Computed values

According to r²SCAN, the tin silicide Sn$_{3}$Si$_{5}$ [P-4m2, tetragonal] has a direction-averaged hole mass m$_{h}$ (harmonic mean) of 0.145 mₑ. According to HSE06@PBE, LaOCl [P4/nmm, tetragonal] has a computed band gap of 6.18 eV. At the GGA-PBE level, fluorite-type In$_{2}$Au (at 8 GPa) shows a volume per atom of 22.3 Å3/atom. As measured, In2Au (Fm-3m) at ambient pressure has a volume of 22.91 Å³/atom (diffraction). At the SevenNet-0 (machine-learned potential) level, intermetallic AgCuAl [F-43m, cubic] shows an arithmetic mean of the Voigt and Reuss shear moduli of 11.79 GPa, a Hill-averaged Young's modulus of 33.96 GPa, a second-order elastic constant C$_{11}$ of 105.9 GPa, a second-order elastic constant C$_{12}$ of 90.13 GPa, a second-order elastic constant C$_{44}$ of 15.44 GPa and a ν (Hill average) of 0.441. According to LAK, CsCl-type PbLi has a volume per atom of 24.1 Å3/atom. In experiments on it, the volume is 21.84 Å³/atom (diffraction). According to GGA-PBEsol, the cadmium mercury selenide CdHgSe$_{2}$ [P-4m2, tetragonal] has a calculated density of 6.840 g/cm³, an average nearest-neighbor distance of 2.643 Å, a mean bond length at the Hg site for 4-fold coordination of 2.657 Å and a mean bond length at the Cd site for 4-fold coordination of 2.639 Å. According to PET-OMat-S (machine-learned potential), the palladium copper antimonide Pd$_{2}$CuSb [P3m1, trigonal] has a formation energy of 0.06 eV per atom. At the LDA level, the titanium antimonide TiSb$_{2}$ [I4/mcm, tetragonal] (remark: doubtful) shows a DOS near E$_{F}$ (about ±0.2 eV) of 0.262 states/eV per atom.